Calculated properties

Al2InSb3(010) slab (space group #44), 6.7-Å-thick slab | DFT-PBE (remark: doubtful: the gap is so narrow that the bands may be crossed or inverted) | theoretical smallest direct gap 0.660 eV
CuAuTi2Si4 (space group #115), Ta on the Ti site (Ta_Ti), substitution level 1/8 | DFT-PBE | density of states within about 0.4 eV of the Fermi level 0.400 states/eV per atom
Ru (ruthenium metal) (space group #225) | DFT-PBE | volume 13.8 Å³ per atom; vs experiment: Ru (P63/mmc): volume 13.57 Å³/atom (diffraction)
HfTiO4 (hafnium titanate) (space group #31), (100) face, 7.8-Å-thick slab | DFT-PBEsol | electron affinity 3.59 eV
PdNiSi2 (space group #31) | PET-OMat-S (machine-learned potential) (remark: without LO-TO splitting) | highest zone-center phonon 416 cm⁻¹
VWS3Se (space group #156), Cl on the Se site (Cl_Se), with 25% chlorine | DFT-PBEsol | density of states within about 0.4 eV of the Fermi level 0.326 states/eV per atom
NiPdGe2 (space group #31) | DFT-PBE | lattice constant a 3.553 Å | lattice constant b 5.629 Å | lattice constant c 6.098 Å | density 8.452 g/cm³ | mean distance to the nearest neighbour 2.440 Å | shortest distance between two atoms 2.431 Å
ScGaN2 (space group Pmmn), (010) surface, 6.7 Å film | revTPSS | electron affinity 2.48 eV
BiSbTe3, Pb on the Bi site (Pb_Bi) in a sheet, substitution level 1/4 | DFT-r2SCAN | work function 5.19 eV
Mo2S2SeTe (space group #156), Sb on the Se site (Sb_Se), substitution level 1/4 | PBE+D2 (remark: doubtful: it includes the strain energy of another functional's geometry) | substitution energy 1.58 eV
In2SeS(100) slab (space group #31), 8.2-Å-thick slab | HSE06@PBE | electron affinity 4.23 eV
TiHf3O8 (space group #121) | MS2 (remark: doubtful: it includes the strain energy of another functional's geometry) | energy of mixing from HfO2 and TiO2 in the P42/nmc structure -23.13 meV/atom
AgRbC2N2 (space group #148) | DFT-PBE | formation energy -0.07 eV per atom
Zr3Hf3N6S2O (space group #8) | MACE-MPA-0+D3(BJ) (machine-learned potential) | formation energy -1.88 eV per atom
2H-lanthanum(II) bromide (space group #194), Sr on the La site (Sr_La), substitution level 1/8 | optB88-vdW (remark: doubtful) | density of states within about 0.4 eV of the Fermi level 0.812 states/eV per atom
RuCo3Si8 (space group #221) | DFT-PBEsol (remark: doubtful: the cell and its end members may not have kept one structure) | energy of mixing from CoSi2 and RuSi2 in the Fm-3m structure 9.645 meV/atom
orthorhombic calcium zirconium oxide | DFT-PBE | formation energy -3.31 eV per atom; vs experiment: formation enthalpy -1766.9 kJ/mol (perovskite, 298.15 K)
K2NiF4-type dibarium stannate | DFT-PBEsol | volume 16.4 Å³ per atom; vs experiment: volume 16.17 Å³/atom (diffraction)
rock-salt tantalum monocarbide(001) slab, 11.1-Å-thick slab | DFT-PBEsol | mean distance to the nearest neighbour 2.171 Å | distance between the film's outermost nuclei 9.021 Å | shortest distance between two atoms 2.095 Å
BiSn3Ni3(010) slab (space group #8), 10.2-Å-thick slab | DFT-r2SCAN | mean distance to the nearest neighbour 2.573 Å | distance between the film's outermost nuclei 8.580 Å | shortest distance between two atoms 2.494 Å
InGaAl2Sb4 (space group R3m), (11-20) surface, 8.8 Å film | DFT-PBE | ionization energy 4.71 eV
α-germanium monoselenide (space group #62), atomically thin sheet, 1 ML | DFT-PBE | theoretical smallest direct gap 1.129 eV; vs experiment: GeSe (Pnma): smallest direct gap 1.52 eV (nanostructure, 4 layers, diffuse reflectance)
Si6As5P, atomically thin sheet | DFT (LDA) (remark: doubtful: it includes the strain energy of another functional's geometry) | energy of mixing from SiP and SiAs as such sheets 3.220 meV/atom
PdPtTe4(001) slab (space group #14), 13.3-Å-thick slab | DFT-PBEsol | mean distance to the nearest neighbour 2.687 Å | distance between the film's outermost nuclei 11.68 Å | shortest distance between two atoms 2.649 Å